First-principles data

compound & symmetry & system & functional & remark & calculated energy band gap [eV] & experiment \\
\hline
stishovite (silicon dioxide) & P4$_2$/mnm & (100) facet, 18.9 Å thick & LAK & - & 5.61 & bulk SiO2 (P42/mnm): optical gap 8.75 eV (single crystal, 290 K, optical absorption threshold) \\
zinc-blende aluminium phosphide & F$\bar{4}$3m & - & HSE06@PBE & - & 2.36 & band gap 2.45 eV (300 K, indirect absorption edge) \\
Ge$_2$BiSbTe$_5$ & Cm & (010) facet, 9.3 Å thick & HSE06 hybrid DFT & doubtful: the k-mesh, or the interpolation on it, may be too coarse & 0.45 & - \\
scheelite-type zirconium germanate & - & - & HSE06@PBE & - & 5.98 & - \\
MgHf$_2$O$_5$ & Cmcm & (001) facet, 10.4 Å thick & r2SCAN meta-GGA & - & 4.17 & - \\
ordered In$_{1.5}$Al$_{0.5}$O$_3$ & R3 & - & r²SCAN+D3(BJ) & - & 2.16 & - \\
NbNO & I4$_1$md & - & HSE06@PBE & - & 2.47 & NbNO (P21/c): band gap 2.1 eV (film) \\
Ba$_2$HF$_3$ & R3m & - & DFT (PBEsol) & - & 4.02 & - \\
ZnTiAs$_2$S$_8$ & C2 & - & HSE06 hybrid DFT & - & 1.23 & - \\
AgPS$_3$ & C2/m & - & HSE06@PBE & - & 2.45 & - \\
NaAgO$_2$ & C2/m & - & DFT (PBEsol) & - & 0.66 & - \\
ordered WS$_{0.5}$SeTe$_{0.5}$ & Cm & two-dimensional (2D) nanosheet, 1-layer & GLLB-SC & - & 2.02 & - \\